Calculated properties

At the GGA-PBEsol level, TiAl3-type NbGa3 shows a ρ0λ within the basal plane of 52.55 10⁻¹⁶ Ω m² and a ρλ product along [001] of 36.13 10⁻¹⁶ Ω m². According to GGA-PBEsol, Hf2CN in P4/mmm has a ρ0λ within the basal plane of 11.45 10⁻¹⁶ Ω m² and a ρλ product along [001] of 10.45 10⁻¹⁶ Ω m². At the GGA-PBE level, Al in Fm-3m (-0.8% biaxial strain in the (111) plane) shows a ρ0λ within the basal plane of 5.139 10⁻¹⁶ Ω m² and a ρλ product along [001] of 4.921 10⁻¹⁶ Ω m². At the r²SCAN level, white tin (Sn) (at 4 GPa) shows a ρ0λ within the basal plane of 8.041 10⁻¹⁶ Ω m² and a ρλ product along [001] of 9.092 10⁻¹⁶ Ω m². According to GGA-PBEsol, fcc Ca (biaxial ε∥ = -1.5%, (001) plane) has a ρ0λ within the basal plane of 11.93 10⁻¹⁶ Ω m², a ρλ product along [001] of 12.47 10⁻¹⁶ Ω m², an E_strained − E_unstrained of 1.116 meV/atom and a mean in-plane stress (negative in compression) of -0.306 GPa. At the GGA-PBEsol level, nickeline (NiAs) in P63/mmc (+1.5% axial strain in the [0001] direction) shows a ρ0λ within the basal plane of 8.357 10⁻¹⁶ Ω m², a ρλ product along [001] of 7.853 10⁻¹⁶ Ω m², an E_strained − E_unstrained of 1.642 meV/atom and a uniaxial stress (tension positive) of 2.507 GPa. According to GGA-PBEsol, gamma-TiCu in P4/nmm (biaxial ε∥ = +3%, (001) plane) has a ρ0λ within the basal plane of 10.17 10⁻¹⁶ Ω m², a ρλ product along [001] of 17.42 10⁻¹⁶ Ω m², an E_strained − E_unstrained of 13.93 meV/atom and a mean in-plane stress (negative in compression) of 5.542 GPa. According to r²SCAN, alpha-Zr in P63/mmc has a ρ0λ within the basal plane of 16.61 10⁻¹⁶ Ω m² and a ρλ product along [001] of 11.78 10⁻¹⁶ Ω m². According to GGA-PBEsol, Ti2Cd in I4/mmm (biaxial ε∥ = -0.8%, (001) plane) has a ρ0λ within the basal plane of 13.07 10⁻¹⁶ Ω m², a ρλ product along [001] of 27.58 10⁻¹⁶ Ω m², an E_strained − E_unstrained of 1.099 meV/atom and a mean in-plane stress (negative in compression) of -1.431 GPa. According to r²SCAN, MoB in P-6m2 (in the unit cell of MoC) has a ρ0λ within the basal plane of 6.092 10⁻¹⁶ Ω m² and a ρλ product along [001] of 3.699 10⁻¹⁶ Ω m². At the r²SCAN level, Hf2Pd in I4/mmm shows a ρ0λ within the basal plane of 12.06 10⁻¹⁶ Ω m² and a ρλ product along [001] of 12.23 10⁻¹⁶ Ω m². According to GGA-PBEsol, TiCoIr2 in P4mm has a ρ0λ within the basal plane of 8.265 10⁻¹⁶ Ω m² and a ρλ product along [001] of 14.29 10⁻¹⁶ Ω m². At the r²SCAN level, SrGe2 in P6/mmm shows a ρ0λ within the basal plane of 11.97 10⁻¹⁶ Ω m² and a ρλ product along [001] of 30.07 10⁻¹⁶ Ω m². According to r²SCAN, VWCO in R3m has a ρ0λ within the basal plane of 6.503 10⁻¹⁶ Ω m². According to GGA-PBEsol, ZrCu in P4/nmm has a ρ0λ within the basal plane of 9.301 10⁻¹⁶ Ω m² and a ρλ product along [001] of 13.18 10⁻¹⁶ Ω m². At the r²SCAN level, kotulskite (PdTe) in P63/mmc (biaxial ε∥ = +1.5%, (0001) plane) shows a ρ0λ within the basal plane of 12.11 10⁻¹⁶ Ω m², a ρλ product along [001] of 6.830 10⁻¹⁶ Ω m², an E_strained − E_unstrained of 4.777 meV/atom and a mean in-plane stress (negative in compression) of 2.370 GPa. According to GGA-PBEsol, Au2CuAl in I-4m2 has a ρ0λ within the basal plane of 10.74 10⁻¹⁶ Ω m², a ρλ product along [001] of 16.05 10⁻¹⁶ Ω m² and a Poisson's ratio (Voigt–Reuss–Hill average) of 0.411. According to DFT-LDA, TaP2 in P6/mmm has a ρ0λ within the basal plane of 6.053 10⁻¹⁶ Ω m² and a ρλ product along [001] of 4.339 10⁻¹⁶ Ω m². According to GGA-PBEsol, RuRh in R-3m has a ρ0λ within the basal plane of 3.860 10⁻¹⁶ Ω m² and a ρλ product along [001] of 4.769 10⁻¹⁶ Ω m². At the GGA-PBEsol level, TiWN in P4/nmm shows a ρ0λ within the basal plane of 5.575 10⁻¹⁶ Ω m², a ρλ product along [001] of 40.29 10⁻¹⁶ Ω m², a Poisson's ratio (Voigt–Reuss–Hill average) of 0.318, an aggregate compressional wave velocity VP of 5.857 km/s, a transverse wave speed cT in a polycrystalline solid of 3.027 km/s and a Debye temperature ΘD from the average sound velocity of 444.4 K. At the r²SCAN level, NbTiN2 in P-6m2 shows a ρ0λ within the basal plane of 16.23 10⁻¹⁶ Ω m² and a ρλ product along [001] of 7.074 10⁻¹⁶ Ω m². According to GGA-PBEsol, hcp Y has a ρ0λ within the basal plane of 14.00 10⁻¹⁶ Ω m², a ρλ product along [001] of 6.173 10⁻¹⁶ Ω m², a Poisson's ratio (Voigt–Reuss–Hill average) of 0.240, an aggregate compressional wave velocity VP of 4.076 km/s, a transverse wave speed cT in a polycrystalline solid of 2.385 km/s and a Debye temperature ΘD from the average sound velocity of 249.6 K. Measurements on it find a Poisson's ratio of 0.24 (polycrystal, 298 K), a longitudinal speed of sound of 4.3 km/s, a transverse speed of sound of 2.52 km/s and a Debye temperature of 214 K (approximate value). According to GGA-PBEsol, TiMoAl2 in I4/mmm has a ρ0λ within the basal plane of 12.28 10⁻¹⁶ Ω m² and a ρλ product along [001] of 7.970 10⁻¹⁶ Ω m². At the GGA-PBE level, AlB2-type MgB2 in P6/mmm shows a ρ0λ within the basal plane of 8.500 10⁻¹⁶ Ω m² and a ρλ product along [001] of 10.74 10⁻¹⁶ Ω m². According to r²SCAN, Pt in Fm-3m (biaxial ε∥ = +2.4%, (001) plane) has a ρ0λ within the basal plane of 3.787 10⁻¹⁶ Ω m², a ρλ product along [001] of 3.706 10⁻¹⁶ Ω m², an E_strained − E_unstrained of 10.09 meV/atom and a mean in-plane stress (negative in compression) of 4.041 GPa. According to r²SCAN, CoRuAl2 in P4/mmm ((1+1) SL) has a ρ0λ within the basal plane of 9.305 10⁻¹⁶ Ω m², a ρλ product along [001] of 13.91 10⁻¹⁶ Ω m², a Poisson's ratio (Voigt–Reuss–Hill average) of 0.244, an aggregate compressional wave velocity VP of 7.212 km/s, a transverse wave speed cT in a polycrystalline solid of 4.196 km/s and a Debye temperature ΘD from the average sound velocity of 599.6 K. According to r²SCAN, Ta2WRu in P4/mmm has a ρ0λ within the basal plane of 18.23 10⁻¹⁶ Ω m², a ρλ product along [001] of 18.64 10⁻¹⁶ Ω m², a Poisson's ratio (Voigt–Reuss–Hill average) of 0.318, an aggregate compressional wave velocity VP of 5.001 km/s, a transverse wave speed cT in a polycrystalline solid of 2.582 km/s and a Debye temperature ΘD from the average sound velocity of 339.7 K. At the r²SCAN level, VNbCN in P3m1 shows a ρ0λ within the basal plane of 9.865 10⁻¹⁶ Ω m² and a ρλ product along [001] of 10.38 10⁻¹⁶ Ω m². At the r²SCAN level, α-Sc (-3% axial strain in the [0001] direction) shows a ρ0λ within the basal plane of 14.29 10⁻¹⁶ Ω m², a ρλ product along [001] of 5.170 10⁻¹⁶ Ω m², an E_strained − E_unstrained of 6.410 meV/atom and a uniaxial stress (tension positive) of -2.788 GPa. According to r²SCAN, fluorite-type NbH2 in Fm-3m (+2.4% uniaxial strain along [001], other dimensions held) has a ρ0λ within the basal plane of 8.643 10⁻¹⁶ Ω m², a ρλ product along [001] of 7.635 10⁻¹⁶ Ω m², an E_strained − E_unstrained of 3.906 meV/atom and a uniaxial stress (tension positive) of 6.489 GPa. According to r²SCAN, hcp Cd has a ρ0λ within the basal plane of 12.49 10⁻¹⁶ Ω m² and a ρλ product along [001] of 12.45 10⁻¹⁶ Ω m². At the GGA-PBE level, alpha-Ta (biaxial ε∥ = -0.5%, (001) plane) shows a ρ0λ within the basal plane of 4.226 10⁻¹⁶ Ω m², a ρλ product along [001] of 4.366 10⁻¹⁶ Ω m², an E_strained − E_unstrained of 0.586 meV/atom and a mean in-plane stress (negative in compression) of -1.061 GPa.